First-principles data

Compound  Symmetry  Case  Functional  Remark  Result  experiment
orthorhombic tetraindium tritelluride (In4Te3)  No. 58  on the r2SCAN+rVV10 structure  G₀W₀@r2SCAN, plus r2SCAN's shift by spin-orbit coupling  -  calculated smallest direct gap 0.55 eV  band gap = 0.48 eV (In4Se3 type, orthorhombic, direct)
rock salt lanthanum monoantimonide  No. 225  -  DFT-LDA  -  unit-cell edge length a 6.401 Å  a = 6.49 Å (powder, X-ray diffraction)
chalcopyrite copper aluminum selenide  -  -  vdW-DF3-opt2  -  volume 21.8 Å³/atom  volume = 21.54 Å³/atom (diffraction)
orthorhombic NaScSe2O6  No. 62  on the r2SCAN structure  evGW0  -  calculated smallest direct gap 6.97 eV  optical gap = 5.5 eV (298 K, UV-vis diffuse reflectance)
tetragonal AgLaSb2  No. 129  -  r2SCAN0  -  volume 26.6 Å³/atom  -
monoclinic zirconium oxide  -  -  r2SCANh  -  formation enthalpy -3.78 eV/atom  formation enthalpy = -258.5 kcal/mol, or -3.737 eV/atom (monoclinic, 298 K)
orthorhombic NaB15  No. 74  -  AM05  -  formation enthalpy -0.03 eV/atom  -
tetragonal zirconium silicon sulfide (ZrSiS)  No. 129  -  B3LYP  -  compression modulus 123 GPa  bulk modulus = 141 GPa (tetragonal PbFCl-type, high-pressure synchrotron XRD)
rock salt sodium bromide  -  -  r2SCAN+rVV10  without LO-TO splitting  highest Γ-point phonon frequency 149 cm^-1  NaBr (Fm-3m): highest zone-centre phonon = 135 cm⁻¹ (film, far-infrared transmission)
hexagonal close-packed elemental magnesium  -  -  HSE06+D3  -  shear modulus (isotropic average) 25.1 GPa; isotropic Young's modulus 63.0 GPa; Poisson's ratio of a randomly oriented polycrystal 0.254; elastic stiffness constant C11 72.9 GPa; elastic stiffness constant C12 29.7 GPa; elastic stiffness constant C13 23.2 GPa  shear modulus = 16.2 GPa, Young's modulus = 44.7 GPa, Poisson's ratio = 0.291 (293 K, isotropic aggregate), C11 = 59.4 GPa (hcp, single crystal, 300 K), C12 = 25.6 GPa (hexagonal, single crystal, 298 K), C13 = 21.4 GPa (single crystal)
Be3Mn4Si3O12S  P-43n  -  r2SCAN+D3  D3 may have made this false  unit-cell edge length a 8.230 Å  a = 8.291 Å (helvite)
orthorhombic titanium(III) oxybromide (TiOBr)  No. 59  -  r2SCAN+U+rVV10  -  unit-cell edge length a 3.522 Å; b-axis lattice constant 3.777 Å; unit-cell parameter c 8.505 Å  a = 3.485 Å (short in-plane axis, on the paper's own axes)
orthorhombic CdSmCsSe3  No. 63  -  r²SCAN  4f levels left out  calculated band-gap energy 2.59 eV  band gap = 2.47 eV (single crystal, (010) face)
cubic strontium metagermanate (SrGeO3)  No. 221  -  optB88-vdW  -  compression modulus 168 GPa  bulk modulus = 203 GPa (powder, synchrotron X-ray diffraction at 22-55 GPa)
B6O  R-3m  -  B3LYP  -  compression modulus 234 GPa  bulk modulus = 221 GPa (ceramic, 298 K, with <1% B2O3, extrapolated to zero porosity)
B2 ScCu  Pm-3m  -  revTPSS  -  formation enthalpy -0.24 eV/atom  -
fcc metallic silver  -  -  optB86b-vdW  -  compression modulus 107 GPa  bulk modulus = 105 GPa
CrLiGe2O6 pyroxene  -  -  revPBE  -  formation enthalpy -1.66 eV/atom  -
stannite-type copper zinc tin selenide  -  on the r2SCAN structure  HSE  -  calculated band-gap energy 0.58 eV  Cu2ZnSnSe4 (I-4): band gap = 1.0 eV
C40 chromium disilicide  No. 180  -  HSE  -  calculated smallest direct gap 1.62 eV  smallest direct gap = 0.67 eV (optical absorption)
cubic potassium tantalum oxide  -  -  BLYP  of the electrons alone, at long wavelengths  index of refraction (n) 2.32; optical anisotropy Δn 0.000  refractive index = 2.2 (at 632.8 nm)
tetragonal trizinc diphosphide  -  -  vdW-DF-cx  -  calculated smallest direct gap 0.27 eV  band gap = 1.5 eV
alpha-tristrontium phosphate  No. 166  -  HSE  -  volume 12.9 Å³/atom  volume = 12.76 Å³/atom (300 K, diffraction)
C14 Mn2Nb  -  -  r2SCAN+rVV10  -  volume 14.5 Å³/atom  -
cubic lutetium dihydride  -  -  GGA-PBEsol  -  vL 4.33 km/s; shear-wave speed 2.53 km/s; ΘD 382 K  Debye temperature = 361 K
hexagonal AgGdGe  No. 189  -  rVV10  -  formation enthalpy -0.61 eV/atom  -
wurtzite cadmium(II) selenide  -  -  BEEF-vdW  -  formation enthalpy -0.63 eV/atom  formation enthalpy = -136 kJ/mol (α (hexagonal), 298 K)
beta-dimolybdenum nitride  -  -  r²SCAN  -  compression modulus 320 GPa  Mo2N (phase not stated): bulk modulus = 301 GPa
cubic diantimony trioxide (Sb2O3)  No. 227  -  r²SCAN  -  atomisation energy per atom 4.10 eV/atom  Sb2O3 (phase not stated): cohesive energy = 4.0547 eV per atom (0 K)
B2 AgMg  No. 221  -  vdW-DF-cx  -  shear modulus (isotropic average) 30.9 GPa; isotropic Young's modulus 80.8 GPa; Poisson's ratio of a randomly oriented polycrystal 0.309; elastic stiffness constant C11 88.3 GPa; elastic stiffness constant C12 61.4 GPa; elastic stiffness constant C13 61.4 GPa  C11 = 83.8 GPa (beta', single crystal, 300 K), C12 = 59.3 GPa (beta', single crystal, 77 K)
defect chalcopyrite zinc gallium sulfide  -  -  HSEsol  -  calculated band-gap energy 3.53 eV  -
Heusler Co2TiSn  Fm-3m  -  GGA-PBE  -  formation enthalpy -0.37 eV/atom  formation enthalpy = -154 kJ/mol (powder, 298 K, high-temperature direct synthesis calorimetry)